DFT results

r2SCAN run on YbNbN2 (R-3m) finished: modulus of rigidity (G) = 157.8 GPa, tensile modulus = 387 GPa
an independent-particle absorption spectrum (PBE, shifted to HSE06's gap) run on dipotassium ditelluride (KTe) (P6₃/mmc, no. 194), gap: HSE06, wavelength: 589, thickness: 500 finished: calculated optical absorption edge minus bandgap = 0.02 eV, spread of the absorption onset energy E_onset between polarisations = 0.36 eV, α at λ = 589 nm = 4.48 per μm, theoretical maximum solar cell efficiency for a film 500 nm thick = 31.4 %
r2SCAN run on zinc orthosilicate-II finished: calculated density = 4.67 g/cm³, decomposition energy ΔEd (compound minus competing phases) = 15 meV per atom, cohesive energy (E_coh) = 4.96 eV/atom [experiment: Zn2SiO4 (willemite, R-3): density = 4 g/cm³ (specific gravity)]
r2SCAN+rVV10 run on TlCuI2 (I4/mcm) finished: lowest optical phonon frequency = 20 cm-1, wavenumber of the highest vibrational mode at the Brillouin zone center with TO–LO splitting = 161 cm-1, ν(Cu) for oscillation in unison with its own images = 99 cm-1
r2SCAN run on Li6Co7Al16 (Fm-3m) finished: average volume per atom = 13.9 A^3/atom
r2SCAN run on L21 Co₂TiAl finished: transport spin polarisation Pt (negative for minority spin) = 0.0 %, min. plasma freq. over all directions = 3.93 eV, maximum plasma frequency over all directions = 3.93 eV, product of bulk resistivity and electron mean free path = 17.6 10⁻¹⁶ Ω m², (ρλ)_min (best transport axis) = 17.6 10⁻¹⁶ Ω m², resistivity scaling figure of merit ρ0 × λ (worst axis) = 17.6 10⁻¹⁶ Ω m²
r2SCAN run on ThReB₄ (Cmmm, no. 65) finished: r2SCAN square-wire resistivity ρ (w = 8 nm, T = 300 K) = 32.6 uOhm cm
r2SCAN+rVV10 run on BaSrNH (R3̄m, no. 166) finished: average volume per atom = 21.1 A^3/atom
PBEsol run on Hf2TaSi2 (P4/mbm), wavelength: 633, thickness: 10 finished: b* (yellowness/blueness) = 2, chroma C* = 2, planar-surface αs = 46 %, visible light transmittance of a film 10 nm thick = 26 %, width of the photon-energy interval showing hyperbolic behaviour = 0.00 eV, ΔR between polarizations at 633 nm = 8 points
r2SCAN run on Lu3AlO6 (R-3) finished: directionally averaged lattice thermal conductivity κl at 300 K for a monoisotopic composition (Peierls–Boltzmann equation, r2SCAN) = 11.50 W/m·K, 4ph scattering rate Γ_4ph normalised by the total rate for heat-carrying modes at 300 K (BTE with r2SCAN force constants) = 2 %
HSE06+D3 run on NH₄InCl₄ (I4₁/a, no. 88) finished: formation energy per atom = -0.96 eV/atom
r2SCAN+rVV10 run on lithium dihydrogen arsenate (LiH₂AsO₄) (Ama2, no. 40) finished: average volume per atom = 9.7 A^3/atom [experiment: LiH2AsO4 (Pna21): volume = 11.31 Å³/atom (diffraction)]
r2SCAN run on Li₃MnCuAs₂ (P6₃mc, no. 186) finished: average volume per atom = 16.3 A^3/atom
r2SCAN+rVV10 run on KScSeS (P2/m, no. 10) finished: formation energy per atom = -1.96 eV/atom
r2SCAN+rVV10 run on Na₅MgSnSb (P6̄m2, no. 187) finished: formation energy per atom = -0.41 eV/atom
r2SCAN+rVV10 run on RbPt (Cmcm) finished: calculated density = 7.08 g/cm³, cohesive energy (E_coh) = 3.47 eV/atom, electronic density of states at the Fermi level N(EF) = 0.377 per eV per atom
HSE06 run on Rb6Cd8O11 (C2/c) finished: calculated bandgap = 1.73 eV
HSE06 run on KOCN (P-3m1) finished: calculated lowest direct bandgap = 5.69 eV
HSE06 run on thallous chloride (TlCl) (Cmcm, no. 63) finished: calculated bandgap = 3.02 eV [experiment: TlCl (Pm-3m): band gap = 3.2 eV (single crystal, luminescence excitation spectra)]
r2SCAN+rVV10 run on Tl₃TaSe₂ (P6̄m2, no. 187) finished: calculated density = 10.66 g/cm³, decomposition energy ΔEd (compound minus competing phases) = 33 meV per atom, cohesive energy (E_coh) = 3.96 eV/atom, electronic density of states at the Fermi level N(EF) = 0.35 per eV per atom
PBEsol run on Hf₂BTe (P6₃/mmc, no. 194) finished: logarithmic average phonon frequency ω_log = 20.4 meV, London penetration depth λL in the clean limit = 56 nm, ξ_clean = 571 nm, electron–phonon coupling constant times mean square phonon energy = 531 meV²
a calculation of effective masses (r2SCAN on HSE06+D3's structure, without spin-orbit coupling) run on CdInGaS₄ (R3m, no. 160) finished: ⟨mh*⟩ = 1.90 mₑ, m*_DOS,e = 0.20 mₑ, minimum directional electron effective mass = 0.18 mₑ, largest principal value of the conduction-band effective mass tensor = 0.29 mₑ, energy of the next band above the CBM at the same k-point, relative to the CBM = 1.00 eV, m*_DOS,h = 9.29 mₑ
PBE run on dibismuth tritelluride (Bi₂Te₃) (R3̄m, no. 166) finished: average volume per atom = 36.9 A^3/atom [experiment: volume = 33.87 Å³/atom (diffraction)]
r2SCAN run on K₂ZrSe₃ (C2/m, no. 12) finished: total magnetic moment per atom = 0.00 μB/atom
an independent-particle absorption spectrum (r2SCAN+rVV10, shifted to HSE06's gap) run on CsNbO₂F₂ (P4/mmm, no. 123), gap: HSE06, wavelength: 589, thickness: 500 finished: calculated optical absorption edge minus bandgap = 1.03 eV, spread of the absorption onset energy E_onset between polarisations = 1.26 eV, α at λ = 589 nm = 0.00 per μm, theoretical maximum solar cell efficiency for a film 500 nm thick = 0.4 %, n at 589 nm = 1.97, double refraction for 589 nm light = 0.382
PBEsol run on ZrTc₂Zn (Fm3̄m, no. 225) finished: formation energy per atom = 0.07 eV/atom
r2SCAN run on KCd4P3 (R-3m) finished: me* = 0.10 mₑ
r2SCAN run on LiMg₄Au₅Ge₅ (I4̄, no. 82) finished: total magnetic moment per atom = 0.00 μB/atom
r2SCAN run on LiScF4 (I41/a) finished: calculated density = 3.42 g/cm³, decomposition energy ΔEd (compound minus competing phases) = -9 meV per atom, cohesive energy (E_coh) = 5.42 eV/atom
r2SCAN+D4 run on cadmium dithiocyanate (Cd(SCN)₂) (C2/m, no. 12) (remark: without LO-TO splitting) finished: highest phonon wavenumber at q = 0 (without LO–TO splitting) = 2185 cm-1
r2SCAN+rVV10 run on herzenbergite (stannous sulfide) finished: average volume per atom = 24.5 A^3/atom [experiment: volume = 24.54 Å³/atom (diffraction)]
r2SCAN+rVV10 run on Tl3InMo2O8 (P1) finished: calculated density = 6.68 g/cm³, cohesive energy (E_coh) = 4.83 eV/atom